Calculated properties

BaSrLaTaO6 (Cm) | GGA-PBEsol | conduction-band effective mass: 0.88 m_e
PbTiF6 (Fm-3m) | HSE06 hybrid DFT (remark: without LO-TO splitting) | highest phonon wavenumber at q = 0 (without LO–TO splitting): 638 cm-1
CsCo2P2 (I4/mmm) | GGA-PBEsol | volume per atom: 18.9 Å³/atom
Y2C3N6 (C2/m) | HISS | volume per atom: 12.6 Å³/atom
Ta8Hg (I4/mmm) | PET-OMat-S (machine-learned potential) | compression modulus: 179 GPa
Te2Se (P63mc), +3% uniaxial strain along [1-100], other dimensions held | rSCAN | computed energy band gap: 0.45 eV
Sc3ZnGa2 (P4/mmm) | HSE06 hybrid DFT | E_form: -0.58 eV/atom
InAl4As3Bi2 (Imm2) | HSE06 hybrid DFT | computed smallest direct gap: 0.760 eV
Cs2SeCl4Br2 (I4/mmm) | WC | volume per atom: 31.0 Å³/atom
Ta2Pt3 (I4/mmm) | PET-OMat-S (machine-learned potential) | volume per atom: 16.8 Å³/atom
Ta2Nb2AsN3 (Pmm2), +0.8% biaxial strain in the (001) plane | HSE06 hybrid DFT | computed energy band gap: 0.45 eV
SnS2 (tin(IV) sulfide) (Ibam) | DFT-LDA | volume per atom: 27.1 Å³/atom
IrNi (P4/mmm), on the lattice of IrRh | optB86b-vdW | magnetic moment: 0.00 Bohr magnetons per atom
ordered InSe0.5S0.5 (P2/m) | r2SCAN meta-GGA | lowest optical phonon frequency at Γ (imaginary shown as negative): 38.54 cm-1
KLiZrF6 (P312) | GGA-PBEsol | volume per atom: 16.1 Å³/atom
ordered AlP0.8Sb0.2 (I-4) | PET-OMat-S (machine-learned potential) (remark: without LO-TO splitting) | highest phonon wavenumber at q = 0 (without LO–TO splitting): 416 cm-1
SnTe2 (tin ditelluride) (P63/mmc), on the lattice of TiTe2 | r2SCAN+rVV10+SOC | DOS within ~0.2 eV of EF: 0.688 states/eV per atom
Na2HgTe2 (I4/mmm) | rMGGAC | median optical transition energy: 5.193 eV
chalcopyrite magnesium germanium phosphide, +0.75% shear strain between [100] and [001] | GGA-PBEsol (remark: without LO-TO splitting) | highest phonon wavenumber at q = 0 (without LO–TO splitting): 381 cm-1
Nb2RuAg (P4/mmm) | r2SCAN meta-GGA (remark: without LO-TO splitting) | highest phonon wavenumber at q = 0 (without LO–TO splitting): 247 cm-1
Na2AcYS4 (P2/m), at 1.5 GPa | PET-MAD-S 1.6 (machine-learned potential) (remark: without LO-TO splitting) | highest phonon wavenumber at q = 0 (without LO–TO splitting): 298 cm-1
BaPb3S4 (Cmmm) | r2SCAN meta-GGA | lowest optical phonon frequency at Γ (imaginary shown as negative): -78.01 cm-1
Ni3CuAl2 (P4/mmm) | GGA-PBEsol | direction-averaged Drude plasma frequency: 5.697 eV | intraband plasma frequency ωp (E ∥ ab): 6.213 eV | c-axis unscreened plasma energy: 4.489 eV | ρ0λ averaged over transport directions: 8.272 10⁻¹⁶ Ω m² | (ρλ)_ab: 7.485 10⁻¹⁶ Ω m² | ρ0 × λ (∥ c): 10.48 10⁻¹⁶ Ω m²
RbHS (rubidium hydrogen sulfide) (P21/m) | r2SCAN+D4 (remark: without LO-TO splitting) | highest phonon wavenumber at q = 0 (without LO–TO splitting): 2658 cm-1
CdAs2 (cadmium diarsenide) (I4122), -1.6% uniaxial strain along [001] | r2SCAN meta-GGA | strain energy: 1.371 meV/atom | tension-positive uniaxial stress: -1.078 GPa
CdCuOS (P4/nmm), -1.5% biaxial strain in the (100) plane | HSE06 hybrid DFT | lowest optical phonon frequency at Γ (imaginary shown as negative): -169.9 cm-1
PtNiB2 (Pmn21), on the lattice of CoNiB2 | GGA-PBEsol | DOS within ~0.2 eV of EF: 0.338 states/eV per atom
MgAg2Cu (I4/mmm) | PET-OMAD-S (machine-learned potential) | shear modulus (VRH average): 36.28 GPa | Hill-averaged Young's modulus: 96.34 GPa | stiffness matrix element C11: 123.8 GPa | stiffness matrix element C12: 77.89 GPa | stiffness matrix element C13: 80.63 GPa | stiffness matrix element C33: 112.9 GPa
TiO (titanium monoxide) (P-6m2) | GFN1-xTB (tight binding) | volume per atom: 10.3 Å³/atom [experiment: TiO (Fm-3m): volume 9.89 Å³/atom (diffraction)]
TiFeMo (Imma) | GGA-PBEsol | volume per atom: 14.1 Å³/atom
Mg2PtO4 (Cmmm) | HSE06 hybrid DFT | crystallographic density Dx: 6.619 g/cm^3 | mean NN distance: 2.045 angstrom | cell parameter a: 5.965 angstrom | b: 8.521 angstrom | lattice parameter c: 3.037 angstrom | mean distance between the magnesium site and the 6 closest atoms: 2.134 angstrom
ordered Ga0.6Al0.4P0.2As0.8 (R3m) | PET-MAD-S 1.6 (machine-learned potential) | E_form: -0.52 eV/atom